Simulation summary

Formula & Space group & Case & Theory & Mean atomic volume [Å^3/atom] & lab value \\
\hline
ordered In0.5Ga0.5N & R3m & +1.2% uniaxial strain along [0001] & PET-OMat-S (machine-learned potential) & 14.0 & - \\
sodium hexafluoroantimonate(V) & Fm-3m & +1.5% uniaxial strain along [111] & PET-OMat-S (machine-learned potential) & 19.0 & unstrained NaSbF6 (Fm-3m): volume = 17.13 Å³/atom (diffraction) \\
zinc-blende lithium iodide & F-43m & - & PBEsol & 31.7 & LiI (Fm-3m): volume = 27.00 Å³/atom (diffraction) \\
fcc aluminum & - & at 6 GPa & PBEsol & 15.2 & Al (Fm-3m) at ambient pressure: volume = 16.60 Å³/atom (diffraction) \\
YSeH & P-6m2 & +0.8% uniaxial strain along [11-20] & PBEsol & 16.1 & - \\
AlB2-type yttrium diboride & P6/mmm & +2% uniaxial strain along [11-20] & LDA & 11.8 & unstrained YB2 (P6/mmm): volume = 12.12 Å³/atom (diffraction) \\
yttrium monophosphide & Fm-3m & - & BLYP & 23.8 & volume = 22.57 Å³/atom (diffraction) \\
hexagonal lithium phosphide & - & - & PET-OMAD-S (machine-learned potential) & 14.3 & volume = 14.63 Å³/atom (167 K, diffraction) \\
vacancy-ordered double perovskite rubidium hexabromostannate & - & - & MACE-MPA-0+D3(BJ) (machine-learned potential) & 33.7 & - \\
Nb & Im-3m & at 12 GPa & PET-OMat-S (machine-learned potential) & 17.2 & Nb (Im-3m) at ambient pressure: volume = 17.98 Å³/atom (diffraction) \\
cuprite (dicopper oxide) & - & +0.5% uniaxial strain along [001] & PET-OMat-S (machine-learned potential) & 13.1 & unstrained Cu2O (Pn-3m): volume = 12.96 Å³/atom (diffraction) \\
AlB2-type TaB2 & P6/mmm & -3% biaxial strain in the (11-20) plane & PET-MAD-S 1.6 (machine-learned potential) & 8.7 & unstrained TaB2 (P6/mmm): volume = 8.93 Å³/atom (diffraction) \\
antifluorite beryllium carbide & - & - & r²SCAN+rVV10 & 6.7 & volume = 6.77 Å³/atom (diffraction) \\
D022-Ga3Ti & - & - & rev-vdW-DF2 & 15.6 & volume = 15.67 Å³/atom (diffraction) \\
ZnBeS2 & P-4m2 & - & PET-OMAD-S (machine-learned potential) & 16.6 & - \\
wurtzite indium(III) antimonide & P63mc & started as wurtzite & PBEsol & 34.7 & InSb (F-43m): volume = 33.85 Å³/atom (diffraction) \\
ordered InSb0.75As0.25 & P-43m & - & PET-OMAD-S (machine-learned potential) & 32.9 & - \\
anatase titania & - & at 2.5 GPa & PBEsol & 11.2 & TiO2 (I41/amd) at ambient pressure: volume = 11.17 Å³/atom (diffraction) \\
B1 lead sulphide & - & - & rev-vdW-DF2 & 27.6 & volume = 25.98 Å³/atom (200 K, diffraction) \\
Ru & Fm-3m & - & PET-OMAD-S (machine-learned potential) & 13.4 & Ru (P63/mmc): volume = 13.57 Å³/atom (diffraction) \\
cubic niobium(IV) carbide & - & at 10 GPa & MEAM (force field) & 11.5 & NbC (Fm-3m) at ambient pressure: volume = 11.16 Å³/atom (diffraction) \\
WSiC2 & P3m1 & - & rev-vdW-DF2 & 11.6 & - \\
InBP2 & R-3m & - & PBEsol & 15.3 & - \\
α-GeTe & R3m & +1% biaxial strain in the (0001) plane & PBEsol & 26.5 & unstrained GeTe (Fm-3m): volume = 26.81 Å³/atom (diffraction) \\